Calculated properties

When a (11-20) slab of ReCsCl6 [R-3, No. 148] (14.0 Å film) is calculated with HSE06 (remark: doubtful), the calculated E_gap is 1.01 eV.

We ran HSE06 on a (11-20) slab of Ga2V3TaC2 [P3m1, No. 156] (5.9 Å film) and found that its calculated E_gap is 0.00 eV.

We ran HSE06 on UPTe [I4/mmm, No. 139] and found that its calculated E_gap is 0.00 eV.

When a (101) slab of Co2MoTi3 [P4/mmm, No. 123] (11.4 Å film) is calculated with HSE06, the calculated E_gap is 0.00 eV.

When a (100) slab of ordered TlBr0.8I0.2 [C2/m, No. 12] (20.3 Å film) is calculated with r²SCAN, the calculated E_gap is 2.58 eV.

We ran HSE06 on CaScPt2Ga2 [P-3m1] and found that its calculated E_gap is 0.00 eV.

We ran OFR2 on In2Ag8Mg [C2/m, No. 12] and found that its calculated E_gap is 0.00 eV.

When ZnFe [P4/mmm, No. 123] is calculated with HSE06, the calculated E_gap is 0.00 eV.

When a (001) slab of Ag3Te2 [P-421m, No. 113] (20.5 Å film) is calculated with BLYP, the calculated E_gap is 0.00 eV.

When Hg3ZnCd2S3Se3 [Cm, No. 8] is calculated with r²SCAN, the calculated E_gap is 0.30 eV.

We ran HISS on a sheet of Ga4TeSeS2 [Pm] (3 layers) and found that its calculated E_gap is 2.14 eV.

When VNbS6 [P-1, No. 2] is calculated with LDA (remark: doubtful: the gap is so narrow that the bands may be crossed or inverted), the calculated E_gap is 0.05 eV.

Measurements on In3Se4 (phase not stated) find an optical gap of 0.55 eV (approximate, self-doped n-type). We ran HISS on an isolated sheet of In3Se4 [R-3m, No. 166] (2 layers) and found that its calculated E_gap is 0.00 eV.

We ran HSE06 on a (10-11) slab of Cu8Ag [R-3, No. 148] (15.1 Å film) and found that its calculated E_gap is 0.00 eV.

We ran HSE06 on a (11-20) slab of RhLa2 [R-3m, No. 166] (10.6 Å film) and found that its calculated E_gap is 0.00 eV.

When a thin film exposing the (010) face of BiSb3Te6 (about 8 Å thick (on the ordered crystal's own axes), with Se for the outermost Te) is calculated with HSE06, the calculated E_gap is 1.03 eV.

We ran HSE06 on LuKO2 [R-3m, No. 166] and found that its calculated E_gap is 5.38 eV.

In experiments on NiLaO3 (R-3c), the band gap is 0 eV (a metal, no gap). When rhombohedral perovskite NiLaO3 is calculated with HSE06, the calculated E_gap is 0.00 eV.

We ran MVS on the (010) surface of La2OS2 [Cmc21] (22.9 Å film) and found that its calculated E_gap is 2.42 eV.

When BiSr2SbO2S3 [Cm, No. 8] is calculated with r²SCAN, the calculated E_gap is 1.53 eV.

When a (10-10) film of RuZn2Si (about 10 Å thick (on the ordered crystal's own axes), with Co for the outermost Ru) is calculated with LDA, the calculated E_gap is 0.00 eV.

When bulk NpN (NaCl type, Fm-3m) is measured, the band gap is 0 eV (metallic, no gap). When a (001) slab of NpN [Fm-3m, No. 225] (19.2 Å film) is calculated with PBEsol, the calculated E_gap is 0.00 eV.

When a (10-11) slab of ZrGe2O6 [P-31m, No. 162] (12.4 Å film) is calculated with HSE06, the calculated E_gap is 5.02 eV.

We ran HSE06 on a thin film exposing the (0001) face of Sn3Ni2 (about 11 Å thick, with Pd for the outermost Ni) and found that its calculated E_gap is 0.00 eV.